Task: estimate the PET-MAD-S 1.6 (machine-learned potential) result for MoSiC2 [P3m1] (at 8 GPa).
Answer: V/N 11.1 A^3/atom

Task: estimate the PET-OMAD-S+D3(BJ) (machine-learned potential) result for Y2Sc4InN7 [I4mm].
Answer: formation enthalpy -1.78 eV/atom

Task: estimate the PBE result for Sm$_7$V$_6$Al$_7$ [P$\bar{3}$m1].
Answer: unit-cell parameter a 5.412 Å and unit cell dimension c 16.80 Å

Q: What does PBEsol give for Sr2ZrPbO6 [I4/m]?
A: The V/N is 14.2 A^3/atom.

When NaNO3 (R-3c) is measured, the highest zone-centre phonon is 1384 cm⁻¹ (powder, film, micro-Raman).
Task: estimate the PBEsol result for nitratine (sodium nitrate) [R$\bar{3}$c] (+0.75% biaxial strain parallel to (0001)) (remark: without LO-TO splitting).
Answer: top zone-centre optical mode 1411 1/cm

Task: estimate the PET-OMAD-S+D3(BJ) (machine-learned potential) result for In$_3$GaTe$_2$Se$_2$ [P3m1].
Answer: Hill-averaged shear modulus G$_H$ 14.59 GPa, E$_{VRH}$ 38.25 GPa, single-crystal elastic constant C11 63.45 GPa, single-crystal elastic constant C12 25.30 GPa, single-crystal elastic constant C13 18.59 GPa and single-crystal elastic constant C33 53.51 GPa

Task: estimate the MACE-MPA-0 (machine-learned potential) result for CSiO$_4$ [C222$_1$].
Answer: V/N 10.6 A^3/atom

Task: estimate the rSCAN result for a sheet of InSbSeTe2.
Answer: electron affinity χ 4.99 eV

Task: estimate the PBE result for YRe$_2$SiC [Cmcm] (-1% biaxial strain parallel to (001)).
Answer: V/N 15.5 A^3/atom

Task: estimate the WC result for LaAlZrO$_5$ [Amm2] (pressure: 6 GPa).
Answer: electron effective mass 0.61 m0

Q: What does PBEsol give for CrCoAs [P4/nmm] (+4.5% biaxial strain in (001), no Poisson relaxation)?
A: The net magnetization is 0.77 Bohr magnetons per atom.

Q: What does r2SCAN give for CoCu [P6$_3$/mmc]?
A: The net magnetization is 0.89 Bohr magnetons per atom.